First-principles data

| crystal | symmetry | case | theory | calculated band-gap energy [eV] | measured |
|---|---|---|---|---|---|
| columbite titania (001) | - | t<sub>film</sub> = 4.9 Å | HSE06 | 4.03 | TiO2 (Pbcn): band gap 3.18 eV (powder, nanostructure, valence-loss EELS and UV-VIS diffuse reflectance) |
| SnGeO4 | P21212 | (010) surface, 7.7 Å film | HSE06@PBE | 2.84 | - |
| alpha-cristobalite SiO2 | P41212 | (001) surface, 8.9 Å film | HSEsol | 5.29 | bulk SiO2 (α-quartz, P3121): band gap 8.9 eV |
| vacancy-ordered double perovskite Rb2SnBr6 | Fm-3m | (111) surface, 12.3 Å film | r²SCAN | 1.93 | - |
| trigonal ordered Mg<sub>0.5</sub>Cd<sub>0.5</sub>Te | #156 | - | PBE | 1.49 | - |
| cubic beryllium telluride (110) | #216 | t<sub>film</sub> = 6.0 Å | HSE06 | 1.84 | bulk BeTe (F-43m): band gap 2.8 eV |
| monoclinic ordered Ge<sub>0.5</sub>Si<sub>0.5</sub>O<sub>2</sub> (001) | #14 | t<sub>film</sub> = 7.1 Å | HSE06@PBE | 4.87 | - |
| orthorhombic ordered MgZnSn<sub>0.5</sub>Si<sub>0.5</sub>O<sub>4</sub> | #44 | - | HSE06 | 3.80 | - |